When FeOs3 (space group P63/mmc) is calculated with r2SCAN, the V/N is 13.3 Å³/atom.
Experimentally, HgWO4 (C2/c) has a volume of 13.47 Å³/atom (295 K, diffraction). When mercury tungstate (space group P-421m) is calculated with r2SCANh, the V/N is 13.3 Å³/atom.
When PdXe2F2 (space group I4/mmm) is calculated with r2SCAN, the V/N is 33.2 Å³/atom.
When AlHTe (space group R-3) is calculated with r2SCAN, the V/N is 25.4 Å³/atom.
We ran r2SCAN on LaTm3S6 (space group P21/m) and found that its V/N is 23.2 Å³/atom.
We ran PBE on LiTiNiAl (space group F-43m) and found that its V/N is 13.1 Å³/atom.
We ran r2SCAN+rVV10 on PtAuSe3 (space group C2/m) and found that its V/N is 24.1 Å³/atom.
We ran r2SCAN on MnNi4Sn (space group F-43m) and found that its V/N is 12.7 Å³/atom.